alpha-Ta2C
functional: MS-PBEl
density of states within about 0.4 eV of the Fermi energy: 0.263 states/eV per atom

γ-GaSe (R3m, #160), Zr on the Ga site (site 1 of 2), 1/14 substitution
functional: r2SCAN+rVV10
computed maximum bandgap in the neighbourhood of the Fermi energy: 0.912 eV
computed electronic gap between occupied and empty levels: 0.000 eV
expt.: undoped GaSe (R3m): band gap 2.1 eV (Photoluminescence)

CaLaPd4Ge2(11-20) slab (P-6m2, #187), 8.7 Å thick film
functional: PET-OMat-S (machine-learned potential)
surface energy γ: 0.9 J/m2

Au3Cu(0001) slab (P63/mmc, #194), 11.7 Å thick film
functional: PBEsol
workfunction: 5.3 eV

zinc-blende ZnSe (F-43m), Ir substituting for Zn, 1 in 16
functional: MACE-MPA-0 (machine-learned potential)
ΔE_sub: 3.2 eV

Ti7C2N5 (R-3m, #166)
functional: MS-B86bl
remark: doubtful: it includes the strain energy of another functional's geometry
E_form: -1.5 eV/atom

Mg2ZnSi (Amm2), (010) surface, 11.7 Å film
functional: MS-PBEl
remark: doubtful: it includes the strain energy of another functional's geometry
surface energy γ: 0.9 J/m2

Zr3SiO(100) slab (Cmcm, #63), 3.5 Å thick film
functional: r2SCAN+SOC
remark: doubtful: it includes the strain energy of another functional's geometry
surface energy γ: 1.8 J/m2

TaNbW2S8 (P-6m2, #187)
functional: r2SCAN+D3(BJ)
density of states within about 0.4 eV of the Fermi energy: 0.346 states/eV per atom

Tl2MnSnCl6 (R-3, #148)
functional: PBEsol+DMFT
remark: not the ground state
maximum dynamically screened moment of a d shell in the paramagnetic state: 4.846 Bohr magnetons
largest instantaneous d-shell magnetic moment: 4.862 Bohr magnetons

BaZnTiSe4(100) slab (P4/nbm, #125), 12.2 Å thick film
functional: vdW-DF-cx
remark: doubtful: it includes the strain energy of another functional's geometry
surface energy γ: 0.3 J/m2

NiAgCu4Al2(11-20) slab (R3m, #160), 6.2 Å thick film
functional: SG4
remark: doubtful: it includes the strain energy of another functional's geometry
surface energy γ: 1.6 J/m2

Mg2B (P-3m1, #164)
functional: PET-OMat-S (machine-learned potential)
E_form: -0.1 eV/atom

V-phase Sc2AlSi2, neutral vacant Si site, 30-atom supercell, referenced to the pure elements
functional: PBEsol
defect formation energy: 2.1 eV

ordered NbW2.5Mo2.5 (C2/m, #12), Re on the W site (next to 3 Mo, 2 Nb and 3 W), 6.67% Re doping
functional: r²SCAN
density of states within about 0.4 eV of the Fermi energy: 0.462 states/eV per atom

Pb5S3SeTe(100) slab (Imm2, #44), 8.5 Å thick film
functional: PBEsol
remark: doubtful
computed smallest direct gap: 0.527 eV

TiSn3S4Te4 (C2, #5), Nb on the Sn site (next to 2 S and 4 Te), 1/6 substitution
functional: r²SCAN
unit cell dimension a: 13.20 Å
b-axis length: 7.867 Å
c-axis lattice parameter: 7.353 Å
average bond length at the dopant site (6 nearest neighbors): 2.699 Å
change in average atomic volume: -0.776 %

ZrTi7C4 (Pm), neutral Ti vacancy (site 3 of 5), 36-atom cell, from the pure elements
functional: PET-MAD-S 1.6 (machine-learned potential)
defect formation energy: 4.6 eV

ZrSe2I2, Hf on the Zr site in a sheet, 16.7% Hf doping
functional: HSE06
computed maximum bandgap in the neighbourhood of the Fermi energy: 2.177 eV
computed electronic gap between occupied and empty levels: 2.177 eV

MgScRhPd(110) slab (F-43m, #216), 11.2 Å thick film
functional: r2SCAN+SOC
density of states within about 0.2 eV of the Fermi energy: 0.466 states/eV per atom

EuTaO4 (C2/c), N substituting for O (3-fold site), 1 in 16
functional: PBEsol
ΔE_sub: 5.0 eV

BaMgCu(100) slab (P4/nmm, #129), 10.8 Å thick film
functional: r²SCAN
density of states within about 0.2 eV of the Fermi energy: 0.779 states/eV per atom

Sc4AuZn3 (P4/mmm, #123)
functional: r²SCAN
density of states within about 0.4 eV of the Fermi energy: 0.660 states/eV per atom

BaIrNiSi2 (I-4m2), (100) surface, 8.0 Å film
functional: PBEsol
density of states within about 0.2 eV of the Fermi energy: 0.553 states/eV per atom